DFT results

Cr2Te3 (space group R-3), in the Ti2Te3 lattice | HSE | DOS near EF (about ±0.2 eV): 0.167 states/eV per atom | near-EF spin polarization: 71.25 % | maximum local spin moment: 3.505 μB [observed: unstrained Cr2Te3 (trigonal, Cr-deficient NiAs-type, P-31c): ordered moment 2.6 μB (for Cr, neutron diffraction)]
MgRh4Al3 (space group Cmmm), +1.5% biaxial strain in the (001) plane | GGA-PBEsol | DOS near EF (about ±0.2 eV): 0.184 states/eV per atom | E_strained − E_unstrained: 6.301 meV atom⁻¹ | mean in-plane stress (negative in compression): 5.140 GPa
PbNi5Ge (space group P4/mmm) | PBEsol+SOC | DOS near EF (about ±0.2 eV): 0.254 states/eV per atom
Co3SrB (space group Imma) | PBEsol+SOC | DOS near EF (about ±0.2 eV): 0.923 states/eV per atom | maximum local spin moment: 1.275 μB | maximum absolute m_orb over all atomic sites: 0.071 μB
Co5IrWTa (space group Amm2) | SG4 | DOS near EF (about ±0.2 eV): 0.882 states/eV per atom
Al2MoTi3 (space group P-3m1), -0.75% axial strain in the [0001] direction | r²SCAN (remark: doubtful: the average over energy may be far from the value at the Fermi level itself, and can even change the other way) | DOS near EF (about ±0.2 eV): 0.393 states/eV per atom
Pd2HfMg (space group Fm-3m) | HSE | DOS near EF (about ±0.2 eV): 0.457 states/eV per atom | mean Fermi velocity ⟨vF⟩: 7.426 10⁵ m/s | Hill-averaged shear modulus GH: 42.83 GPa | polycrystalline Young's modulus (Hill): 116.2 GPa | C11: 176.0 GPa | C12: 114.7 GPa
L10 CuAu, (100) biaxial strain, ε = -1.5% | GGA-PBEsol | DOS near EF (about ±0.2 eV): 0.297 states/eV per atom | mean Fermi velocity ⟨vF⟩: 10.98 10⁵ m/s | E_strained − E_unstrained: 4.308 meV atom⁻¹ | mean in-plane stress (negative in compression): -2.259 GPa
CrB-type NbB | rSCAN | DOS near EF (about ±0.2 eV): 0.232 states/eV per atom | mean Fermi velocity ⟨vF⟩: 6.094 10⁵ m/s
Ga2HgFeSr (space group P4/mmm) | vdW-DF (remark: not the ground state; doubtful) | DOS near EF (about ±0.2 eV): 0.426 states/eV per atom
Ru5NbC4 (space group P4/mmm) | WC (remark: doubtful) | DOS near EF (about ±0.2 eV): 0.612 states/eV per atom
Ga2PdPtZr2 (space group P-6m2) | r²SCAN | DOS near EF (about ±0.2 eV): 0.530 states/eV per atom
SiAl2C (space group R-3m) | MS2 | DOS near EF (about ±0.2 eV): 0.173 states/eV per atom | mean Fermi velocity ⟨vF⟩: 11.10 10⁵ m/s
Al2NiCo3 (space group Cm), (100) biaxial strain, ε = -1.6% | r²SCAN | DOS near EF (about ±0.2 eV): 0.640 states/eV per atom | near-EF spin polarization: -43.53 % | maximum local spin moment: 1.630 μB | E_strained − E_unstrained: 1.756 meV atom⁻¹ | mean in-plane stress (negative in compression): -1.598 GPa
ZrAl3-type Pd3Mn | r²SCAN (remark: not the ground state) | DOS near EF (about ±0.2 eV): 0.713 states/eV per atom | near-EF spin polarization: -32.30 % | maximum local spin moment: 4.304 μB [observed: ordered moment 4 μB (powder, for Mn, neutron diffraction)]
Ga2Ru2Sr (space group I4/mmm) | PBEsol+SOC | DOS near EF (about ±0.2 eV): 1.066 states/eV per atom